Simulation summary

formula, space group, case, theory, remark, result, measured
monoclinic TiSiO4, C2, +1% equibiaxial strain in (001), DFT-PBEsol, -, calculated Eg (direct) 3.888 eV, -
TiVGe4, F222, -2.4% biaxial strain in the (001) plane, DFT-PBEsol, -, first-shell V bond distance (max.) 2.757 Å; strain perpendicular to the (001) plane 1.218 %, -
rock-salt NaBr, Fm-3m, -, DFT-r2SCAN, -, density 3.273 g/cm3; mean nearest-neighbour (NN) spacing 2.966 Å; a-axis length 5.933 Å; average distance from the Na site to its 6 nearest neighbors 2.966 Å, "density 3.205 g/cm³, a = 5.97 Å (298 K)"
orthorhombic CrB, Cmcm, -, DFT (LDA), -, cell volume per atom 7.9 Å^3/atom, volume 8.50 Å³/atom (diffraction)
Zn3Cu3Si2, Pmmm, at 8 GPa, DFT-PBEsol, -, a-axis length 3.645 Å; unit cell dimension b 3.655 Å; c-axis length 7.265 Å; density 7.598 g/cm3; mean nearest-neighbour (NN) spacing 2.545 Å; average distance from the Cu site to its 12 nearest neighbors 2.569 Å, -
antifluorite Mg2Pb, -, "(001) plane strained biaxially by +1.5%, remaining dimensions unchanged", EAM (force field), without LO-TO splitting, highest phonon wavenumber at q = 0 (without LO–TO splitting) 149 1/cm, -
monoclinic Fe3Ni4, C2/m, -3% equibiaxial strain in (100), DFT-PBEsol, -, magnetization M 1.46 μB/atom, -
rhombohedral Sr2CaGa3Si3H3, R3, -, DFT-PBE, -, ΔHf -0.39 eV per atom, -
KCl, -, -, PBE0@PBE, -, calculated Eg (direct) 7.098 eV, band gap 8.69 eV (ambient conditions)
tetragonal ZrAu2, I4/mmm, -, DFT-PBEsol, -, density 14.71 g/cm3; mean nearest-neighbour (NN) spacing 2.884 Å; a-axis length 3.542 Å; c-axis length 8.728 Å; average distance from the Zr site to its 10 nearest neighbors 2.902 Å, a = 3.53 Å (MoSi2 type)
RbHSO4, P21/c, -, DFT-PBEsol, -, bulk modulus K 15 GPa, -
trigonal Ag2LiCl2Br, P3m1, -, PET-MAD-S 1.6+D3(BJ) (machine-learned potential), -, cell volume per atom 20.5 Å^3/atom, -
trigonal ZrTa5CN5, P3m1, -, DFT-PBEsol, -, cell volume per atom 10.8 Å^3/atom, -
tetragonal BaSnTi2O6, I4mm, -, DFT-HSE06, -, calculated Eg (direct) 3.818 eV, -
hexagonal In2NP, P-6m2, -, DFT (LDA), -, average Fermi velocity 2.433 10⁵ m/s, -
orthorhombic W2CuPt, Pmm2, -, DFT-PBEsol, -, cell volume per atom 14.4 Å^3/atom, -
orthorhombic ordered YCo4Ga0.5Al0.5, Cmmm, -, PET-OMat-S (machine-learned potential), without LO-TO splitting, highest phonon wavenumber at q = 0 (without LO–TO splitting) 374 1/cm, -
ideal beta-cristobalite GeO2, -, -, rigid-ion Morse (force field), -, cell volume per atom 20.8 Å^3/atom, GeO2 (P42/mnm): volume 9.20 Å³/atom (diffraction)
tetragonal LaFePS, P4/nmm, -, MACE-MPA-0 (machine-learned potential), -, ΔHf -1.10 eV per atom, -
orthorhombic CoCu2Al3, Fmm2, 10 GPa, CHGNet 0.3.0 (machine-learned potential), doubtful: it relaxed to a cell whose proportions differ from the given one's by over 8%, cell volume per atom 12.7 Å^3/atom, -
GaSbSe3, R3m, at 8 GPa, DFT-r2SCAN, -, a-axis length 3.715 Å; c-axis length 26.25 Å; density 6.801 g/cm3; mean nearest-neighbour (NN) spacing 2.644 Å; average distance from the Ga site to its 6 nearest neighbors 2.691 Å, -
GaAlO3, Cm, +1% uniaxial strain along [001], PET-MAD-S 1.6 (machine-learned potential), -, "energy relative to the unstrained structure 0.823 meV per atom; uniaxial stress (+ tensile, − compressive) 2.727 GPa", -
Mg6CdZnSe8, Cmmm, -, MACE-MPA-0 (machine-learned potential), -, arithmetic mean of the Voigt and Reuss shear moduli 37.99 GPa; Young's modulus (Voigt–Reuss–Hill average) 94.71 GPa; Poisson's ratio (Voigt–Reuss–Hill average) 0.246; polycrystalline longitudinal sound velocity 4.895 km s⁻¹; polycrystalline transverse sound velocity 2.839 km s⁻¹; Debye temperature derived from elastic moduli 339.8 K, -
monoclinic YScO3, P2/m, -1% equibiaxial strain in (001), DFT-PBE, -, a-axis length 5.744 Å; unit cell dimension b 3.551 Å; c-axis length 6.135 Å; density 4.827 g/cm3; mean nearest-neighbour (NN) spacing 2.151 Å; minimum first-shell distance around O 2.028 Å, "unstrained YScO3 (perovskite, Pnma): density 4.931 g/cm³ (from unit-cell volume)"